r2SCAN+U predicts that calcium chromate (space group No. 141) has a volume of 13.6 Å³ per atom. Experimentally, CaCrO4 (I41/amd) has a volume of 13.89 Å³/atom (diffraction). r2SCAN+U gives potassium hexafluorotitanate (space group No. 164) a volume of 14.4 Å³ per atom. In the lab, it shows a volume of 14.63 Å³/atom (diffraction).